formula  space group  system  method  remark  result  lab value
Pd₂PtAu  P4/mmm  -  PET-OMat-S (machine-learned potential)  -  frequency of the lowest Γ-point optical mode (negative values denote imaginary frequencies) 67.17 cm-1  -
YLuVAsO₈  I4̄m2  -  DD-RSH-CAM  -  calculated minimum direct band gap 6.917 eV  -
HfTiTaSn  P4mm  -  DFT-LDA  -  mean atomic volume 18.4 A^3/atom  -
In₂SnTe₃S₂  P1  -  DFT (PBEsol)  -  reciprocal of the direction-averaged inverse hole effective mass 0.971 m₀; G_Hill 7.07 GPa; Hill-averaged Young's modulus 18.59 GPa; maximum zone-centre vibrational frequency of the computational cell 320.8 cm-1; ν (Hill average) 0.315; vL (polycrystal) 2.389 km/s  -
Ti5Pd  Cmmm  +1% uniaxial strain along [100]  LDA (VWN)  -  density of states within about 0.2 eV of the Fermi energy 1.431 states/eV per atom  -
Ta₂Al₃  Fdd2  -  r2SCAN meta-GGA  -  room-temperature resistivity 89.1 μΩ·cm  -
Ta4AlGe  I422  -  HSE06 hybrid DFT  -  density of states within about 0.4 eV of the Fermi energy 0.448 states/eV per atom  -
Ti3ReNi2  P4/mmm  -  MACE-MPA-0 (machine-learned potential)  -  mean atomic volume 14.2 A^3/atom  -
NaBaSF  P4/nmm  -  DFT (PBEsol)  without LO-TO splitting  highest-frequency Γ mode without LO–TO splitting 318 cm-1  -
CdHgZn₂S₄  Cm  at 6 GPa  HSE06 hybrid DFT  -  a 14.38 angstrom; b-axis length 3.873 angstrom; unit-cell parameter c 6.787 angstrom; ρ 5.648 g/cm^3; average nearest-neighbor distance 2.344 angstrom; shortest Hg–neighbor distance in the first coordination shell 2.473 angstrom  -
Cu₂Ag₃  C2/m  -  r2SCAN meta-GGA  -  ρ 9.950 g/cm^3; average nearest-neighbor distance 2.704 angstrom; a 8.843 angstrom; b-axis length 3.834 angstrom; unit-cell parameter c 6.201 angstrom; ∠(a, c) of the conventional cell 134.3 degrees  -
Ta2W3Ti2  R-3m  on the lattice of Ta2W3Mo2  r2SCAN meta-GGA  -  300 K lattice-scattering resistivity in the basal plane 33.94 μΩ·cm; phonon contribution to the c-axis resistivity at 300 K 34.13 μΩ·cm; dimensionless electron–phonon coupling λel-ph 0.998; electronic mean free path at T = 300 K 2.492 nm  -
AlBAs₂  P4̄m2  +0.5% biaxial strain in the (001) plane  DFT (PBEsol)  -  frequency of the lowest Γ-point optical mode (negative values denote imaginary frequencies) 116.8 cm-1; average lattice thermal conductivity at 300 K 73.55 W/m·K; 300 K lattice thermal conductivity (LTC) transverse to the c axis 78.32 W/m·K; c-axis component of the lattice thermal conductivity tensor at 300 K 64.02 W/m·K; lattice thermal conductivity (κxx + κyy + κzz)/3 at 300 K with one isotope per element 74.62 W/m·K  -
TiCo₄Pt  F4̄3m  -  r2SCAN meta-GGA  doubtful; without LO-TO splitting  highest-frequency Γ mode without LO–TO splitting 348 cm-1  -
barium pernitride (BaN₂)  C2/c  -  GAM  -  mean atomic volume 19.7 A^3/atom  volume = 18.37 Å³/atom (295 K, diffraction)
ordered Hg₀.₂Zn₀.₈Te  I4̄m2  at 2 GPa  SevenNet-0 (machine-learned potential)  without LO-TO splitting  highest-frequency Γ mode without LO–TO splitting 179 cm-1  -
Si₂Ge₃C  Imm2  +1% biaxial strain in the (001) plane, other dimensions held  HSE06 hybrid DFT  -  frequency of the lowest Γ-point optical mode (negative values denote imaginary frequencies) 108.5 cm-1  -
MoNi₃  P6₃/mmc  -  WC  -  density of states within about 0.2 eV of the Fermi energy 1.038 states/eV per atom  -
ZnIn₂SnN₄  I4̄  -  DFT (PBEsol)  -  frequency of the lowest Γ-point optical mode (negative values denote imaginary frequencies) 124.1 cm-1  -
Y₄Au₃Li  P4/mmm  -2.4% biaxial strain in the (001) plane  PET-OMat-S (machine-learned potential)  -  strain energy 7.101 meV/atom; mean in-plane stress (negative in compression) -1.961 GPa  -
BaPtSnGe2  I4mm  -  WC  -  density of states within about 0.2 eV of the Fermi energy 0.370 states/eV per atom  -
In₂N  R3̄m  on the lattice of Sc2N  r²SCAN+D3(BJ)  -  average nearest-neighbor distance 2.320 angstrom; ⟨dNN⟩ (In site, 3-fold coordination) 2.320 angstrom  -
Sr₃Sc₂O₆  I4/mmm  +1.2% biaxial strain in the (001) plane  SevenNet-l3i5 (machine-learned potential)  -  mean atomic volume 15.7 A^3/atom  -
hafnium ditelluride (HfTe₂)  P6₃mc  -  LDA (VWN)  -  density of states within about 0.2 eV of the Fermi energy 0.298 states/eV per atom  -
MgHg₄SSeTe₃  Cm  -  DFT (PBEsol)  -  G_Hill 14.23 GPa; Hill-averaged Young's modulus 38.57 GPa; ν (Hill average) 0.355; vL (polycrystal) 2.978 km/s; aggregate shear-wave velocity VS 1.412 km/s; elastic Debye temperature θD 151.0 K  -
ScZrV₂Bi₂  I4mm  -  HSE12s  -  calculated energy gap 0.00 eV  -
InAl₂GaAs₂Sb₂  Pm  +1.5% biaxial strain in the (010) plane  HSE06 hybrid DFT  -  calculated minimum direct band gap 0.612 eV; strain energy 4.787 meV/atom; mean in-plane stress (negative in compression) 1.850 GPa  -
Th₂NAsO  P3m1  +1% biaxial strain in the (0001) plane  DFT (PBEsol)  -  calculated minimum direct band gap 1.058 eV  -
Ti3InN  Pm-3m  -  r2SCAN meta-GGA  -  density of states within about 0.4 eV of the Fermi energy 0.945 states/eV per atom  -
Rb2LaBiS4  P2/m  -  r2SCAN meta-GGA  -  mean atomic volume 29.9 A^3/atom  -
MgSnZn2Te4  I-4  -  HSE12+SOC  -  calculated minimum direct band gap 1.910 eV; reciprocal of the direction-averaged inverse hole effective mass 0.576 m₀  -
TiMo₂NbC₄  Pmm2  -  optPBE-vdW  -  formation enthalpy -0.41 eV per atom  -